| Crystal | Space group | System | Functional | Remark | Result | experiment |
|---|---|---|---|---|---|---|
| Pb2SSe | R-3m | - | WC | - | calculated smallest direct gap 0.157 eV | PbS0.5Se0.5 (alloy, Fm-3m): band gap = 0.33 eV (300 K) |
| ZrSiC2 | R3m | - | revPBE | doubtful: it includes the strain energy of another functional's geometry | formation energy -0.01 eV/atom | - |
| KBiPb | Imma | - | PET-OMat-S (machine-learned potential) | - | shear modulus (Hill average) 4.77 GPa; Young's modulus (Hill average) 13.40 GPa; highest zone-centre vibration of the computed cell 102.4 cm⁻¹; Poisson's ratio (Hill average) 0.405; longitudinal speed of sound in a polycrystal 2.094 km/s; transverse speed of sound in a polycrystal 0.836 km/s | - |
| TiSb2 | I4/mcm | (101) facet, 8.8 Å thick film | DFT-PBE | - | work function 4.13 eV | - |
| SnSi3Ge4 | P3m1 | Bi_Ge defect (site 3 of 4), 1 of 16 replaced | AM05 | - | density of states within about 0.4 eV of the Fermi level 0.131 states/eV per atom | - |
| Si3GeO8 | P3m1 | - | DFT-PBEsol | - | formation energy -2.54 eV/atom | - |
| Sc3InGa2N6 | P2/m | - | DFT-PBEsol | - | energy of mixing from ScInN2 and ScGaN2 in the P2/m structure 29.05 meV/atom; hole mass (harmonic mean over directions) 0.601 m_e | - |
| Ta2NbRu3 | P4/mmm | (110) facet, 8.6 Å thick film | PET-OMat-S (machine-learned potential) | - | surface energy 2.20 J/m2 | - |
| orthorhombic PtSi | - | (001) facet, 8.9 Å thick film | DFT (r2SCAN) | - | surface energy 1.61 J/m2 | - |
| PtCu2 | P21/m | (001) facet, 12.8 Å thick film | DFT (r2SCAN) | - | density of states within about 0.2 eV of the Fermi level 0.404 states/eV per atom | - |
| WMoTe4 | Pm | - | PBE+D3(BJ) | - | lattice constant a 6.288 Å; lattice constant b 3.488 Å; lattice constant c 13.42 Å; density 8.915 g/cm³; mean distance to the nearest neighbour 2.740 Å; β of the conventional cell 90.17 ° | - |
| pyrite CuS2 | - | (001) facet, 8.6 Å thick film | PBE+D3 | doubtful: it includes the strain energy of another functional's geometry | surface energy 0.51 J/m2 | - |
| Mo3TlTe3 | P63/m | (0001) surface, 9.2 Å film | HSEsol | - | ionization potential 4.85 eV | - |
| ScAl5N6 | C2/m | C_N defect (site 2 of 2), 1 of 18 replaced | DFT (r2SCAN) | - | lattice constant a 5.067 Å; lattice constant b 8.793 Å; lattice constant c 5.072 Å; mean distance from the doped site to its 6 nearest neighbours 2.085 Å; change in volume per atom 0.882 % | - |
| B2 RuAl | Pm-3m | - | optB86b-vdW | - | density of states within about 0.4 eV of the Fermi level 0.765 states/eV per atom | - |
| GaAlAsSb | P3m1 | (11-20) surface, 6.3 Å film | DFT-PBE | - | electron affinity 4.47 eV | - |
| brannerite-type CdV2O6 | - | - | vdW-DF-C09 | - | calculated smallest direct gap 2.260 eV | - |
| cubic ZrN | - | neutral V_N defect, Zr-rich limit, 32-atom supercell | DFT (r2SCAN) | - | formation energy -0.28 eV | - |
| Al5As4Sb | R3m | - | DFT (LDA) | - | hole mass (harmonic mean over directions) 0.257 m_e | - |
| HfAl3 | C2/m | - | LAK | - | density of states within about 0.4 eV of the Fermi level 0.246 states/eV per atom | - |
| GaPSe4 | I-4 | - | DFT-PBE | - | formation energy -0.29 eV/atom | - |
| GeHfN2O | Cm | - | DFT-PBEsol | doubtful: it includes the strain energy of another functional's geometry | formation energy -1.35 eV/atom | - |
| SiGe | R-3m | (11-20) facet, slab thickness 5.9 Å, H-passivated | DFT-PBEsol | - | electron affinity 3.28 eV | - |
| GeSiO4 | P2/c | - | DFT (r2SCAN) | - | formation energy -2.34 eV/atom | - |
| rock-salt VC | - | (001) facet, 10.4 Å thick film | DFT-PBE | - | surface energy 1.22 J/m2 | VC (Fm-3m): mean surface energy = 1.35 J/m² |
| Sn5Ge3Si2 | Cm | Al_Ge defect (next to 2 Si and 2 Sn), doped with 16.7% aluminum | rSCAN | - | density of states within about 0.4 eV of the Fermi level 0.150 states/eV per atom | - |
| rock-salt PbTe | - | (110) facet, 9.2 Å thick film | hybrid DFT (HSE06) | - | calculated band gap 1.35 eV | bulk PbTe (rock salt, Fm-3m): band gap = 0.19 eV (4 K, earlier experiment) |
| m-HfO2 | - | (001) facet, 10.3 Å thick film | DFT-PBEsol | - | surface energy 1.70 J/m2 | - |
| Ga3AsSb2 | P3m1 | Sn substituting for Ga (next to 4 Sb), 1 in 12 | DFT (r2SCAN) | doubtful: it includes the strain energy of another functional's geometry | substitution energy 1.16 eV | - |
| AlBP2 | P-4m2 | - | DFT (LDA) | doubtful | static dielectric constant 11.3 | - |
| Mg2ZnAs2P4 | P-42m | - | DFT-PBE | doubtful: the cell and its end members may not have kept one structure | energy of mixing from Mg3As2P4 and Zn3As2P4 in the P-43m structure 1.924 meV/atom | - |
| NbS2 | - | neutral V_Nb defect in a sheet, Nb-rich limit, 36-atom supercell | DFT-PBEsol | - | formation energy 6.52 eV | - |